Simulation summary

MgRh6P4 [P-6m2], under biaxial strain of +2% in the (0001) plane by PBEsol → atomic volume 13.7 Å³/atom [experimental value: unstrained MgRh6P4 (P-6m2): volume = 13.69 Å³/atom (diffraction)]
Ga2Al2N3As [P3m1] by PBEsol → density of states within about 0.2 eV of the Fermi energy 0.139 states/eV per atom
Fe2Ag3Cu2Ga [Pmmm] by PET-OMat-S (machine-learned potential) → K0 107 GPa
L10 NiFe [P4/mmm], under biaxial strain of -4.5% in the (001) plane by r2SCAN → atomic volume 10.6 Å³/atom [experimental value: unstrained NiFe (P4/mmm): volume = 11.49 Å³/atom (diffraction)]
Ba3Ti4Mn2O15 [C2/m] by r2SCAN → maximum spin magnetic moment on a single atom 2.840 μB
InB3P4 [P-43m], in the GaB3P4 lattice by PBE → K0 160 GPa
Fe3Co8Pd [P2/m] by PBEsol → shortest bond length from Pd to its first coordination sphere 2.501 Å, first-shell Pd bond distance (max.) 2.556 Å
HgP2 [P21/c], on the lattice of ZnP2 by r2SCAN → mean nearest-neighbour (NN) spacing 2.217 Å, average distance from the Hg site to its 4 nearest neighbors 2.526 Å
K4BePAs [R3m], under +2.25% shear between [1-100] and [0001] by GLLB-SC (remark: doubtful) → reciprocal of the direction-averaged inverse hole effective mass 3.551 m₀
ScInO3 [R3c] by PW91 → atomic volume 12.7 Å³/atom
wurtzite InP [P63mc] by GW (G0W0 from LDA) → calculated Eg (direct) 1.037 eV [experimental value: InP (P63mc): band gap = 1.42 eV (nanostructure, 300 K, photoluminescence)]
MnRuAs [P-62m], at 4.5 GPa by PBEsol → density of states within about 0.2 eV of the Fermi energy 0.548 states/eV per atom, spin polarization near EF -25.34 %, maximum spin magnetic moment on a single atom 3.472 μB
InAg7O4 [P2/m] by PBE+D3(BJ) → atomic volume 18.3 Å³/atom
ordered SrHf0.5Ti0.5O3 [Amm2], under biaxial strain of -2% in the (001) plane by LDA → reciprocal of the direction-averaged inverse hole effective mass 1.429 m₀
ordered WSe0.5Te1.5, 2D form, biaxial strain ε∥ = -0.75% by PBEsol → E_strained − E_unstrained 2.016 meV/atom, mean in-plane stress (σxx + σyy)/2 (negative in compression) -1.118 N/m
ordered Sn0.25Ge0.75O2 [Cmmm], -3% uniaxial strain parallel to [001] by PBE (remark: doubtful) → orientationally averaged electronic relative permittivity εr,∞ 4.524, long-wavelength index of refraction (isotropic average) 2.127